Computed values

Calculations on the (21-30) face of ReB2-type ruthenium diboride with r2SCAN+rVV10 yield an electron work function of 5.15 eV.
Calculations on rhombohedral KLa3Se4 in R-3m, #166 with r2SCAN+rVV10 yield a ΔEf of -2.17 eV per atom.
With HSE06 hybrid DFT, we obtain for CdGeAsP in I212121 a computed Eg^dir of 1.05 eV, a mass density of 5.07 g/cm³ and an energy above the lowest-energy combination of other phases of 7 meV/atom.
With r2SCAN+DMFT at 600 K with no U on the anions, we obtain for trigonal Ni11GaGe6O24 in P-3m1, #164 (double counting: following, bands: r2scan, kelvin: 600, wavelength: 5000) a paramagnetic gap from the DMFT optics calculation of 0.0 eV, a DMFT-calculated reflectivity R at λ = 5000 nm of 72 %, an α(5000 nm) from DMFT of 16.8 per μm, a DMFT optical spectral weight below 0.5 eV relative to band theory of 19 %, a DMFT solar absorptance of a flat surface of 84 % and a daylight transmittance of a 10 nm film of the metal from dynamical mean-field theory of 94 %.
Calculations on rhombohedral ordered Ta1.25Nb0.75O3 in R3, #146 with HSE06 hybrid DFT yield a computed bandgap of 1.02 eV.
With Boltzmann equation in the hybrid HSE06, we obtain for tetragonal NbV3O4(PO4)4 in I4, #79 (temperature: 300) (remark: relaxed again to a c axis 10% longer than its try's) a HSE06-BTE ⟨κl⟩ at room temperature of 3.00 W/(m K), a HSE06 mean relative line width of the phonon modes at room temperature from the Peierls-Boltzmann equation of 3.25 % and a coherence fraction κC/κL at room temperature (HSE06, BTE) of 19.30 %.
With r2SCAN+rVV10, we obtain for rhombohedral InC3Te in R-3m, #166 (temperature: 300) (remark: without scattering by electrons) a κ_lat along the highest-conductivity axis (T = 300 K, r2SCAN+rVV10) of 169.8 W/(m K), a directionally averaged lattice thermal conductivity κl at room temperature for a monoisotopic composition (Peierls–Boltzmann equation, r2SCAN) of 126.61 W/(m K), a κ_lat along the a axis at room temperature from the phonon Boltzmann equation in r2SCAN of 169.81 W/(m K), a b-axis κl at room temperature obtained by solving the BTE with the r²SCAN functional of 169.81 W/(m K) and a phonon thermal conductivity along the c axis at room temperature from r2SCAN Boltzmann transport calculations of 0.75 W/(m K).
With r2SCAN meta-GGA, we obtain for the (11-20) face of hexagonal W2ReC3 in P-6m2, #187 an electron work function of 4.92 eV.
With HSE06+D3, we obtain for orthorhombic lead sulfide (PbS) in Pnma, #62 a ΔEf of -0.59 eV per atom. Measurements on PbS (galena, Fm-3m) find a formation enthalpy of -24 kcal/mol (298 K).
Calculations on cubic Ta2WTc in Fm-3m, #225 with r2SCAN meta-GGA yield a mass density of 16.35 g/cm³, an energy above the lowest-energy combination of other phases of 41 meV/atom, a cohesive energy per atom of 7.83 eV per atom and a D(EF) of 0.49 per eV per atom.
Calculations on monoclinic copper metavanadate (CuV2O6) in P21/c, #14 with r2SCANh yield a net magnetic moment μ of 0.00 μ_B/atom.
Calculations on NaBa4Sc2B8O18Cl3 in P42nm with r2SCAN meta-GGA yield a mass density of 3.62 g/cm³, an energy above the lowest-energy combination of other phases of 37 meV/atom and a cohesive energy per atom of 6.33 eV per atom.
With r2SCAN meta-GGA, we obtain for cubic BeIn2S4 in Fd-3m, #227 a bulk modulus K of 82 GPa.
Calculations on Na2AgAuSe2 in C2/m with r2SCAN meta-GGA yield a bulk modulus K of 25 GPa.
Calculations on half-Heusler TiNiSn in F-43m with r2SCAN meta-GGA yield a phonon thermal conductivity along the c axis at room temperature from r2SCAN Boltzmann transport calculations of 17.69 W/(m K). When it is measured, the thermal conductivity is 9 W/(m K) (half-Heusler, 298 K, approximate value, without excess Ni).
With r2SCAN+U, we obtain for orthorhombic nickel orthosilicate (Ni2SiO4) in Pnma, #62 a cell volume per atom of 10.2 Å³/atom. Experimentally, Ni2SiO4 (Pnma) has a volume of 10.11 Å³/atom (diffraction).
With r2SCAN meta-GGA, we obtain for triclinic AgMgBe2AlTe5 in P1, #1 a r2SCAN high-frequency relative permittivity of 6.87.
With r2SCAN meta-GGA, we obtain for K2LiAsO4 in Pbca a cell volume per atom of 16.5 Å³/atom.
With Boltzmann equation in PET-MAD, on a structure that the potential relaxed and DFT didn't, we obtain for orthorhombic Mg2ZnO3 in Immm, #71 (temperature: 300) a wave-like tunneling fraction of κL at room temperature from the Boltzmann transport equation with a machine learning potential of 4.22 %, a relative contribution of four-phonon processes to the scattering of heat-carrying modes at room temperature, from the Boltzmann transport equation with a machine-learned potential of 8.1 %, a κ-weighted median phonon MFP (MLIP, BTE, 300 K) of 62.4 nm, a lattice contribution to the a-axis thermal conductivity at room temperature (MLFF + BTE) of 15.80 W/(m K), a BTE-calculated LTC along the b axis at room temperature using a machine-learning force field (MLFF) of 13.81 W/(m K) and a lattice thermal conductivity κL in the c direction at room temperature from the phonon BTE with a machine learning interatomic potential of 14.35 W/(m K).
Calculations on rhombohedral bismuth titanate (Bi4Ti3O12) in R-3, #148 with r2SCAN meta-GGA yield a bulk modulus K of 154 GPa.
Calculations on Ba2CuMoO6 in I4/mmm with r2SCAN+U yield a ΔEf of -2.37 eV per atom.
With r2SCAN meta-GGA, we obtain for the (0001) face of trigonal Ta6Mo2FeBe3 in P-3m1, #164 a surface energy γ of 2.86 J/m².
With r2SCAN+rVV10, we obtain for cubic LiAuIn2 in Fm-3m, #225 a net magnetic moment μ of 0.00 μ_B/atom.
Calculations on orthorhombic U8TiMo2Ru in Pmmm, #47 with DFT-LDA yield a mass density of 18.22 g/cm³, an energy above the lowest-energy combination of other phases of 57 meV/atom and a D(EF) of 1.17 per eV per atom.
With Meep, on r2SCAN with the gap of HSE06, we obtain for CdZn2TeI2Br2 in I-4m2 (gap: HSE06, wavelength: 193, period: 100, width: 30, height: 150) a WGP extinction ratio at 193 nm of 41.5 dB and a transmission of the wire grid at 193 nm of 27 %.
With r2SCAN meta-GGA, we obtain for cubic SrCuO3 in Pm-3m, #221 a bulk modulus K of 150 GPa.
With r2SCAN meta-GGA, we obtain for Fe2VAl in Fm-3m a max. principal κL (300 K, BTE, r2SCAN) of 89.46 W/(m K).
Calculations on the (011) face of orthorhombic LaGaSnO5 in Pbam, #55 with r2SCAN meta-GGA yield a surface energy γ of 1.33 J/m².
With r2SCAN+rVV10, we obtain for tetragonal Tl2BaSnTe4 in I-42d, #122 a ΔEf of -0.74 eV per atom.
With HSE06 hybrid DFT, we obtain for monoclinic Ti(TeO3)2 in P21/c, #14 a computed bandgap of 4.54 eV.
With r2SCAN meta-GGA, we obtain for the (010) face of orthorhombic ordered AgIn0.5Al0.5Te2 in Pmn21, #31 an ionisation energy of 5.01 eV.
Calculations on monoclinic ordered CsIn0.5Ga0.5Te2 in Cc, #9 with r2SCAN+rVV10 yield a mass density of 4.87 g/cm³, an energy above the lowest-energy combination of other phases of 3 meV/atom and a cohesive energy per atom of 3.06 eV per atom.